According to DFT (r2SCAN), tetragonal SrCu<sub>9</sub>Si<sub>4</sub> (I4/mcm) has a ρλ along the worst axis of 51.2 ×10⁻¹⁶ Ω m².
According to DFT (r2SCAN), cubic V<sub>3</sub>Si has an absorption cross section per unit volume of a small sphere in water from 400 to 700 nm of 10 μm²/μm³ and an absorption cross section per unit volume of a small sphere in water from 700 to 1350 nm of 3.6 μm²/μm³.
According to DFT (r2SCAN), tetragonal HfFe<sub>2</sub>Si<sub>2</sub> (I4/mmm) has a ⟨q<sub>Bader</sub>⟩(Hf) of 1.63 e, a ⟨q<sub>Bader</sub>⟩(Fe) of 0.04 e and a ⟨q<sub>Bader</sub>⟩(Si) of -0.86 e.
At the DFT (r2SCAN) level, cubic WFe<sub>4</sub>Ru (F-43m) shows a B<sub>0</sub> of 211 GPa.
At the DFT (r2SCAN) level, monoclinic RuSi (C2/m) shows an ε′(633 nm) of 9.0 and an Im(ε) at 633 nm of 13.
At the DFT (r2SCAN) level, Ni14GaSi (P4/mmm) shows a heat of formation of -0.15 eV atom⁻¹.
At the DFT (r2SCAN) level, tetragonal Y<sub>5</sub>Mg<sub>4</sub>Al<sub>4</sub> (I4/m) shows a Drude plasma frequency of 2.18 eV, a Fermi velocity v<sub>F</sub> (rms) of 2.79 ×10⁵ m/s, a product of resistivity and mean free path of 30.7 ×10⁻¹⁶ Ω m², an ω<sub>p</sub>,min of 2.11 eV, an ω<sub>p</sub>,max of 2.33 eV and a ρλ along the most favorable axis of 28.4 ×10⁻¹⁶ Ω m².
At the DFT (r2SCAN) level, orthorhombic MgZn (Cmmm) shows a Zn 3d partial density of states at the Fermi level per eV per Zn atom of 0.005.
At the hybrid DFT (HSE06) level, CaSb2 (Pnma) shows a bandgap calculated with spin–orbit coupling (SOC) of 0.00 eV. Experiment gives CaSb2 (P21/m) a band gap of 0 eV (a metal, no gap).
At the hybrid DFT (HSE06) level, monoclinic K<sub>2</sub>TcBr<sub>2</sub>F<sub>4</sub> (C2/m) shows a computed E<sub>g</sub>^dir of 3.79 eV.
According to r²SCAN+rVV10, orthorhombic NaLaCdTe<sub>3</sub> (Cmcm) has a d<sub>NN</sub>(Cd–Te) of 2.80 Å, a d<sub>NN</sub>(La–Te) of 3.21 Å and a d<sub>NN</sub>(Na–Te) of 3.40 Å.
At the DFT (r2SCAN) level, tetragonal Ba<sub>2</sub>MgZn<sub>4</sub>Ga<sub>3</sub> (P-4m2) shows a Ba 5d partial density of states at the Fermi level per eV per Ba atom of 0.70, a Zn 3d partial density of states at the Fermi level per eV per Zn atom of 0.012, a Ga 4s partial density of states at the Fermi level per eV per Ga atom of 0.027 and a Ga 4p partial density of states at the Fermi level per eV per Ga atom of 0.63.
According to DFT (r2SCAN), HfZr2Al (P4/mmm) has a V<sub>zz</sub>(Hf) of -1.79 ×10²¹ V/m², a η<sub>Q</sub>(Hf) of 0.00, a size of the Hf NMR quadrupolar coupling C<sub>Q</sub> of 146 MHz, a highest-frequency Hf NQR line of 31.3 MHz, a V<sub>zz</sub>(Zr) of 1.31 ×10²¹ V/m² and a η<sub>Q</sub>(Zr) of 0.00.
At the DFT (r2SCAN) level, cubic Ba<sub>4</sub>Bi<sub>3</sub>ScO<sub>12</sub> (Im-3m) shows a spectral reflectance R(λ) at 450 nm of 14 %, a spectral reflectance R(λ) at 550 nm of 20 %, a spectral reflectance R(λ) at 633 nm of 18 % and a spectral reflectance R(λ) at 650 nm of 18 %.
According to DFT (r2SCAN), orthorhombic LaRh<sub>2</sub>GeN (Cmcm) has a Fermi-level density of states of 0.71 per eV per atom.
At the DFT (r2SCAN) level, Cs2PdHg2H4 (I4/mmm) shows a size of the H NMR quadrupolar coupling C<sub>Q</sub> of 0.066 MHz and a highest-frequency H NQR line of 0.050 MHz.
According to DFT (r2SCAN), SrRh2Bi2 (P21/m) has a computed energy band gap of 0.00 eV.
According to DFT (r2SCAN), KGaTi2O6 (C2/c) has a m<sub>e</sub>* of 6.40 m0.
According to DFT (r2SCAN), rhombohedral Cu<sub>2</sub>Al<sub>3</sub> (R-3m) has an absorption cross section per unit volume of a small sphere in water from 400 to 700 nm of 8.9 μm²/μm³ and an absorption cross section per unit volume of a small sphere in water from 700 to 1350 nm of 2.0 μm²/μm³.
According to r²SCAN + SOC, tetragonal Rb<sub>2</sub>ZnSnSe<sub>4</sub> (I-42m) has an energy separation of the spin-split valence bands of 0.00 meV and a magnitude of the conduction-band spin splitting of 0.00 meV.
According to DFT (r2SCAN), AuBe5-type ZrNi<sub>5</sub> (F-43m) has a volume per atom of 12.2 Å3/atom.
According to DFT (r2SCAN), monoclinic Ca<sub>2</sub>AgZn<sub>2</sub> (C2/c) has a B<sub>0</sub> of 44 GPa.
At the DFT (r2SCAN) level, cubic TaFeRhZn (F-43m) shows a wavelength at the reflectance minimum of 510 nm and a dip reflectivity R<sub>dip</sub> of 47 %.
According to r²SCAN+rVV10, Y6Sb3TeSe2 (C2/m) has a number of 5s electrons per tellurium atom in filled states of 1.6, a Te 5s-band center vs. E<sub>F</sub> (occupied states) of -12.88 eV, a number of 5p electrons per tellurium atom in filled states of 4.5, a Te 5p-band center vs. E<sub>F</sub> (occupied states) of -4.53 eV, a number of 4p electrons per selenium atom in filled states of 4.7 and a Se 4p-band center vs. E<sub>F</sub> (occupied states) of -5.03 eV.
According to DFT (r2SCAN), rhombohedral SrPo(BO<sub>3</sub>)<sub>2</sub> (R-3) has a volume per atom of 13.2 Å3/atom.
At the DFT (r2SCAN) level, Ag2Au5 (C2/c) shows a d<sub>NN</sub>(Ag–Au) of 2.89 Å and a NN Au–Au separation of 2.89 Å.
At the r²SCAN shifted to the HSE06 gap level, Sr7ZrN6 (Pbcn) shows a static refractive index n(0) of 2.38, an optical permittivity ε<sub>opt</sub> of 5.67, an index of refraction n for 589 nm light of 2.62, a long-wavelength Δn of 0.028, a Δn at 589 nm of 0.025 and a direct absorption edge (α = 1 μm⁻¹) of 2.29 eV.
At the DFT (r2SCAN) level, orthorhombic MgZr<sub>2</sub>Ta (Cmmm) (remark: elastically unstable) shows a density of 7.45 g/cm^3.
At the DFT (r2SCAN) level, hexagonal CaF<sub>2</sub> (P-62m) shows an energy above the convex hull of 45 meV atom⁻¹, a cohesive energy per atom of 5.48 eV atom⁻¹ and a density of 3.57 g/cm^3. In experiments on CaF2 (Fm-3m), the cohesive energy is 1548 kJ/mol. In experiments on CaF2 (fluorite, Fm-3m), the density is 3.13 g/cm³.
According to DFT (r2SCAN), monoclinic Cs<sub>4</sub>IrO<sub>4</sub> (C2/m) has a largest local spin moment inside an integration sphere of 1.17 Bohr magnetons.
At the DFT (r2SCAN) level, tetragonal LaTc<sub>2</sub>Si<sub>2</sub>B (P4/mmm) shows a La 5d partial density of states at the Fermi level per eV per La atom of 0.28, a La 4f partial density of states at the Fermi level per eV per La atom of 0.034, a Tc 4d partial density of states at the Fermi level per eV per Tc atom of 0.61, a Si 3p partial density of states at the Fermi level per eV per Si atom of 0.093 and a B 2p partial density of states at the Fermi level per eV per B atom of 0.010.
At the DFT (r2SCAN) level, tetragonal CaLaMgZn (P4mm) shows a spectral reflectance R(λ) at 450 nm of 61 %, a spectral reflectance R(λ) at 550 nm of 61 %, a spectral reflectance R(λ) at 633 nm of 62 % and a spectral reflectance R(λ) at 650 nm of 61 %.